First-principles data

## In3SbTe2 (space group Immm)
HSE results
lowest zone-centre optic mode frequency (negative when imaginary): 46.06 cm^-1

## Au2MgZn (space group P4/mmm), constrained to the Au2AgZn lattice
MACE-MPA-0 (machine-learned potential) results
remark: without LO-TO splitting
ω_max(Γ): 220 cm^-1

## SrCa2Ga2As4 (space group C2/m)
GGA-PBEsol results
formation enthalpy: -0.81 eV atom⁻¹

## spinel ZnGa2O4, at 1.5 GPa
HSE06+BSE results
real part of the complex refractive index at 589 nm with excitonic effects: 1.963
expt.: ZnGa2O4 (Fd-3m) at ambient pressure: refractive index = 1.91 (spectroscopic ellipsometry)

## SnSi5 (space group C2/m)
MACE-MPA-0 (machine-learned potential) results
Hill-averaged shear modulus GH: 37.80 GPa
aggregate Young's modulus Y (VRH): 98.25 GPa
Poisson's ratio (Voigt–Reuss–Hill average): 0.299
Vickers hardness (empirical model): 5.708 GPa
polycrystalline longitudinal elastic wave velocity vl: 6.450 km/s
polycrystalline shear wave velocity: 3.451 km/s

## Sc4SbTe4 (space group C2/m)
N12 results
atomic volume: 26.0 Å³ per atom

## Hf2TiNbN4 (space group P3m1)
HSE results
remark: doubtful: it includes the strain energy of another functional's geometry
formation enthalpy: -1.57 eV atom⁻¹

## Ge2As2O (space group Cmc2_1)
r²SCAN results
atomic volume: 21.7 Å³ per atom

## K5InO2S (space group P4/mmm)
SevenNet-l3i5 (machine-learned potential) results
Hill-averaged shear modulus GH: 14.76 GPa
aggregate Young's modulus Y (VRH): 37.73 GPa
stiffness matrix element C11: 47.16 GPa
stiffness matrix element C12: 9.47 GPa
stiffness matrix element C13: 18.49 GPa
stiffness matrix element C33: 80.41 GPa

## Sr3Ca5Ru2N8 (space group P1)
HSE results
remark: doubtful: the cell and its end members may not have kept one structure
Ca4RuN4–Sr4RuN4 mixing energy (P-1 endmembers as reference): 14.17 meV/atom

## CsKZn2P2 (space group P-3m1)
GGA-PBEsol results
bulk elastic modulus: 40 GPa

## Mg2HgZnS4 (space group R3m)
GGA-PBEsol results
bulk elastic modulus: 62 GPa

## GeC3 (space group Imm2)
GGA-PBEsol results
bulk elastic modulus: 262 GPa

## W2Nb (space group Cmcm), (100)-plane biaxial strain: -1.2%
HSE results
calculated Eg: 0.00 eV

## SrBi2O6 (space group P-31m), at 12 GPa
GGA-PBEsol results
remark: without LO-TO splitting
ω_max(Γ): 624 cm^-1

## IrTeBr (space group P3m1)
r²SCAN0 results
calculated Eg: 2.85 eV

## NbNiCu (space group I4mm)
r²SCAN results
atomic volume: 13.3 Å³ per atom

## MgSiO3 ilmenite, ε_[1-100] = +0.75%, uniaxial
GGA-PBEsol results
remark: without LO-TO splitting
ω_max(Γ): 772 cm^-1
expt.: unstrained MgSiO3 (R-3): highest zone-centre phonon = 802 cm⁻¹ (powder, 293 K, Raman spectroscopy)

## VCo3Al2 (space group P4/mmm), ε_[001] = -2.4%, uniaxial
PET-OMat-S (machine-learned potential) results
lowest zone-centre optic mode frequency (negative when imaginary): 151.9 cm^-1

## CsRbNa4Cu2S4 (space group Cmmm)
r²SCAN+D4 results
remark: doubtful: it includes the strain energy of another functional's geometry
CsNa2CuS2–RbNa2CuS2 mixing energy (I4/mmm endmembers as reference): 0.812 meV/atom

## Mg2Cd2S3Se (space group P3m1)
GW (G₀W₀@r²SCAN) results
calculated Eg: 2.71 eV

## AgAl7 (space group C2/m), constrained to the CuAl7 lattice
HISS+SOC results
DOS within ~0.2 eV of EF: 0.284 states/eV per atom

## Ni2GeO4 (space group Fd-3m), (001)-plane biaxial strain: +2%
mTASK results
net magnetic moment μ: 0.57 μB per atom

## ZrW2S5Se (space group Cm), at 6 GPa
r²SCAN+rVV10 results
maximum distance from Zr to its first-shell neighbors: 2.627 Å
volumetric strain: -10.08 %